DFT results

rhombohedral gallium phosphide in R-3m, no. 166, biaxial ε_∥ = +1%, (11-20) plane by DFT-PBEsol (remark: doubtful) -> ε(0) 14.1; vs observed: unstrained GaP (zincblende, F-43m): static permittivity = 11.1 (300 K)
K2Sb2Al2O7 in P-3m1 by DFT-PBEsol -> ε(0) 8.3
orthorhombic titanium orthosilicate in Cmmm, no. 65 by DFT-PBEsol (remark: doubtful) -> ε(0) 103.2; vs observed: Ti0.5Si0.5O2 (alloy): static permittivity = 23 (sol-gel film calcined at 600 C, 0.5 kHz to 13 MHz, approximate)
Al2ScN3 in P3m1 by DFT-r2SCAN -> ε(0) 10.1
gamma-stannous fluoride in P41212, no. 92 by DFT-PBEsol -> ε(0) 17.4
anhydrite (calcium sulfate), biaxial ε_∥ = -3%, (010) plane by DFT-PBEsol -> ε(0) 7.0; vs observed: unstrained CaSO4 (anhydrite, Cmcm): static permittivity = 6.35 (at GHz frequency)
tetragonal zirconia in P42/nmc, no. 137, biaxial ε_∥ = -0.5%, (001) plane by DFT-PBEsol -> ε(0) 44.7; vs observed: unstrained ZrO2 (tetragonal, P42/nmc): static permittivity = 26 (ceramic, 298 K, at 100 kHz)
monoclinic InN4ScY2 in Cm, no. 8, biaxial ε_∥ = -2%, (001) plane by DFT-PBEsol -> ε(0) 47.6
rhombohedral Li2NbO6Ta in R3, no. 146, pressurized to 4 GPa by DFT-PBEsol -> ε(0) 38.0
KSr2AsI2 in P-6m2 by DFT-PBEsol (remark: doubtful) -> ε(0) 10.1
trigonal LuO3Y in P3m1, no. 156 by DFT-PBEsol -> ε(0) 19.0
orthorhombic Al3As2Sb in Imm2, no. 44 by DFT-PBEsol (remark: doubtful) -> ε(0) 12.4
B3As2Sb in P3m1, -2.4% uniaxial strain along [0001] by DFT-PBEsol -> ε(0) 10.8
orthorhombic AlAs2Ga in Pmn21, no. 31 by DFT-PBE (remark: doubtful) -> ε(0) 13.8
β-cesium chloride by RPBE -> ε(0) 7.8; vs observed: CsCl (phase not stated): static permittivity = 7.2 (single crystal, low frequency)
4H-silicon carbide, biaxial ε_∥ = +2.4%, (0001) plane by DFT-PBE -> ε(0) 10.8; vs observed: SiC (4H, P63mc): static permittivity = 10 (298 K, undoped)
hexagonal InGaO3 in P63/mmc, +2% biaxial strain in the (0001) plane, other dimensions held by DFT-PBEsol -> ε(0) 13.8
β-silicon nitride, starting from the P63/m structure by DFT-PBE -> ε(0) 8.1; vs observed: static permittivity = 7.9 (β, ceramic, 298 K)
tetragonal magnesium titanate in P4mm, no. 99 by DFT (LDA) -> ε(0) 17.1; vs observed: MgTiO3 (R-3): static permittivity = 17 (ceramic, at 1 MHz)
rhombohedral AlGa2InO6 in R3, no. 146 by DFT-PBE -> ε(0) 15.0
monoclinic HfS4Zr in P2/m, no. 10, biaxial ε_∥ = +1%, (100) plane by PBE+D3(BJ) (remark: doubtful) -> ε(0) 34.2
tetragonal Al2GaInN4 in P-42m, no. 111, biaxial ε_∥ = -0.5%, (001) plane by DFT-PBEsol -> ε(0) 10.0
wurtzite magnesium telluride in P63mc, no. 186, initially wurtzite by DFT-PBE -> ε(0) 8.0; vs observed: static permittivity = 6.1 (β, wurtzite)
rock-salt lithium hydride, biaxial ε_∥ = -1%, (001) plane by DFT-PBEsol -> ε(0) 13.7; vs observed: unstrained LiH (Fm-3m): static permittivity = 12.9